Simulation summary

LaYSc₂In₂N₆ [C2, monoclinic], pressurized to 2 GPa | SevenNet-0 (machine-learned potential) | V/N 13.5 A^3/atom
Hf₂ZrSe₄Te₂ [P3m1, trigonal], biaxially strained by +2% in the (0001) plane, cell otherwise fixed | rev-vdW-DF2 | density of states within about 0.2 eV of the Fermi energy 0.212 states/eV per atom | elastic strain energy 7.858 meV atom⁻¹ | mean in-plane stress (negative in compression) 2.237 GPa
CoNiSi₄ [P4/mmm, tetragonal] | PET-OMat-S (machine-learned potential) (remark: without LO-TO splitting) | highest phonon wavenumber at q = 0 (without LO–TO splitting) 381 1/cm
SrFI [P6₃/mmc, hexagonal] | SevenNet-l3i5 (machine-learned potential) | V/N 27.4 A^3/atom
FeMo₂ [P3̄m1, trigonal], ordering with P3̄m1 symmetry, 42% of pairs unlike | vdW-DF-cx | V/N 14.1 A^3/atom
hafnium silicate [P2, monoclinic] | MACE-MPA-0 (machine-learned potential) | V/N 18.7 A^3/atom [measured: HfSiO4 (I41/amd): volume = 10.73 Å³/atom (diffraction)]
AgLi₂CuS₂ [P6̄m2, hexagonal] | PBE | V/N 16.8 A^3/atom
TiVMn₂B₂ [Fmm2, orthorhombic] | PBEsol | a-axis lattice constant 4.335 Å | unit cell dimension b 7.509 Å | lattice constant c 7.151 Å | ρ_calc 6.571 g/cc | mean nearest-neighbour distance 2.191 Å | shortest V–neighbor distance in the first coordination shell 2.234 Å
In₃Ga₃As₄Sb₂ [P3m1, trigonal] | PET-OMat-S (machine-learned potential) | enthalpy of formation -0.18 eV per atom
In₂AlAs₃ [P3m1, trigonal] | revPBE+D3(BJ) | V/N 26.1 A^3/atom
BiScAl2O6 [R3] | PBE (remark: doubtful: it includes the strain energy of another functional's geometry) | enthalpy of formation -2.53 eV per atom
Zn2SSe [R3m] | PET-OMAD-S (machine-learned potential) | enthalpy of formation -0.74 eV per atom
Li₅Nb₄O₈ [F4̄3m, cubic], lattice parameters set to Li₅V₄O₈ values | PBE (remark: doubtful: a control may not isolate what it is meant to, or may not be quite as described) | density of states within about 0.4 eV of the Fermi energy 0.375 states/eV per atom
antiperovskite Co₃SnC | r²SCAN | density of states within about 0.2 eV of the Fermi energy 0.382 states/eV per atom | spin polarisation near the Fermi level -39.06 % | maximum spin magnetic moment on a single atom 1.014 μ_B
CoPtAl₅ [Cm, monoclinic] | MACE-MPA-0 (machine-learned potential) | K0 118 GPa
Zr2Sn2S7Se [P3m1], at 2 GPa | PBE | theoretical lowest direct bandgap 0.908 eV